monoclinic H12CrN4Cl2I [C2/m], neutral N-on-Cl antisite, supercell size: 40 atoms | DFT (PBEsol) (remark: doubtful) | max. atomic spin moment m_s: 2.846 μ_B
monoclinic Te2Se [C2] | r2SCAN+rVV10 | volume: 31.4 A^3/atom
δ3-molybdenum mononitride, neutral N self-interstitial, 32-atom cell, N-rich growth conditions | DFT (PBEsol) | E_form: 6.97 eV
tetragonal sodium tetrathiostannate(001) surface [P-42_1c], 3.5 Å thick layer | DFT (PBE) | E_vac − E_CBM: 3.04 eV
rhombohedral germanium monoselenide, 2D sheet, 2L | rev-vdW-DF2 | calculated VBM–CBM gap: 0.98 eV [measured: GeSe (Pnma): band gap = 1.26 eV (nanostructure, 4 layers, diffuse reflectance)]
monoclinic TaNbO5 [Pm], substitutional Mo on the Ta site, on 1 of 4 sublattice sites | revPBE (remark: doubtful) | ΔE_sub: 3.68 eV
half-Heusler YAuPb(110) surface, 7.1 Å thick layer | DFT (PBEsol) | surface energy γ: 1.21 J/m²
Nb3AsP2 [C2], Si substituting for P (site 1 of 3), 12.5% Si | DFT (PBE) | a-axis length: 4.810 Å | lattice parameter b: 11.51 Å | lattice parameter c: 7.598 Å | average nearest-neighbor distance at the 6-coordinate dopant site: 2.605 Å | relative change in volume per atom: 0.537 %
AgHF2 [R-3m], (10-10) surface, 5.6 Å film | PBE+D4 | calculated VBM–CBM gap: 1.10 eV
cubic Li8SO3 [Pm-3m] | DFT (PBEsol) (remark: doubtful: the cell and its end members may not have kept one structure) | formation energy referenced to the Fm-3m phases of Li2O and Li2S: 111.9 meV/atom
cubic Ti3Ag(111) surface [Pm-3m], 11.7 Å thick layer | DFT (PBEsol) | work function: 4.28 eV
Ta2ZnSe5, 2D sheet | DFT (PBE) | electronic DOS in a window of about ±0.4 eV centered on the Fermi energy: 0.524 states/eV per atom
GeSnSi2O8 [Pmmm] | SevenNet-0 (machine-learned potential) | modulus of rigidity (Hill average): 125.0 GPa | Young's modulus (Voigt–Reuss–Hill average): 318.6 GPa | highest Gamma-point phonon wavenumber of the calculated cell: 904.1 cm^-1 | formation energy referenced to the Pmmm phases of GeSi3O8 and GeSn3O8: 122.0 meV/atom
HfZrSi2O8 [I-4m2], Fe substituting for Si (site 2 of 2), 16.7% Fe | DFT (PBE) | a-axis length: 6.667 Å | lattice parameter c: 6.075 Å | average nearest-neighbor distance at the 4-coordinate dopant site: 1.766 Å | relative change in volume per atom: 1.494 %
rhombohedral Ga3Bi3Al2O12 [R3] | DFT (PBEsol) | calculated VBM–CBM gap: 1.95 eV
orthorhombic Au2In4AgSn3 [Amm2] | DFT (PBEsol) | volume: 22.8 A^3/atom
CaLaCd2, (110) film, about 11 Å thick, with Y for the outermost Ca | DFT (PBEsol) | electronic DOS in a window of about ±0.2 eV centered on the Fermi energy: 1.008 states/eV per atom
α-PbO2-type germanium oxide [Pbcn] | SevenNet-0 (machine-learned potential) | volume: 9.5 A^3/atom [measured: GeO2 (P42/mnm): volume = 9.20 Å³/atom (diffraction)]
rutile ruthenium oxide | DFT (PBE) | electronic DOS in a window of about ±0.4 eV centered on the Fermi energy: 0.634 states/eV per atom
monoclinic WMo3S5Se3 [Cm], neutral Se-on-S antisite (site 4 of 5), vs. pure elements, 24 atoms/cell | rev-vdW-DF2 (remark: doubtful: it includes the strain energy of another functional's geometry) | E_form: 0.82 eV
orthorhombic TiPtSi(001) surface [Pnma], 14.8 Å thick layer | PW91 (remark: doubtful: it includes the strain energy of another functional's geometry) | surface energy γ: 2.35 J/m²
rhombohedral TaSiC2 [R3m] | LAK | electronic DOS in a window of about ±0.4 eV centered on the Fermi energy: 0.303 states/eV per atom
rhombohedral TiWCP [R3m] | DFT-LDA | electronic DOS in a window of about ±0.4 eV centered on the Fermi energy: 0.495 states/eV per atom
AgCuIn4 [I422], (100) surface, 6.9 Å film | vdW-DF-cx | electronic DOS in a window of about ±0.2 eV centered on the Fermi energy: 0.436 states/eV per atom
orthorhombic AgCuNiSn(100) surface [Pmn2_1], 8.7 Å thick layer | DFT (PBEsol) | electronic DOS in a window of about ±0.2 eV centered on the Fermi energy: 0.473 states/eV per atom
Ge2SiC [P-4m2], neutral Ge-on-Si antisite, 32-atom cell | DFT (PBE) | electronic DOS in a window of about ±0.4 eV centered on the Fermi energy: 0.065 states/eV per atom
orthorhombic MnCoNi2 [Pmmm] | DFT (PBEsol) (remark: not the ground state; doubtful; without LO-TO splitting) | highest Γ-point phonon frequency: 303 cm^-1
C54 titanium disilicide(010) surface [Fddd], 10.2 Å thick layer | DFT-LDA (remark: doubtful: it includes the strain energy of another functional's geometry) | surface energy γ: 2.38 J/m²
2H-tungsten telluride, 2D sheet, 2L | optB86b-vdW | E_vac − E_CBM: 3.80 eV
tetragonal BaSrBi(100) surface [I4/mmm], 5.1 Å thick layer | DFT-LDA (remark: doubtful: it includes the strain energy of another functional's geometry) | surface energy γ: 0.59 J/m²
tetragonal tungsten disilicide | DFT (PBEsol) | electronic DOS in a window of about ±0.4 eV centered on the Fermi energy: 0.137 states/eV per atom
SbNiO3 [R3] | DFT (PBE) | max. atomic spin moment m_s: 1.442 μ_B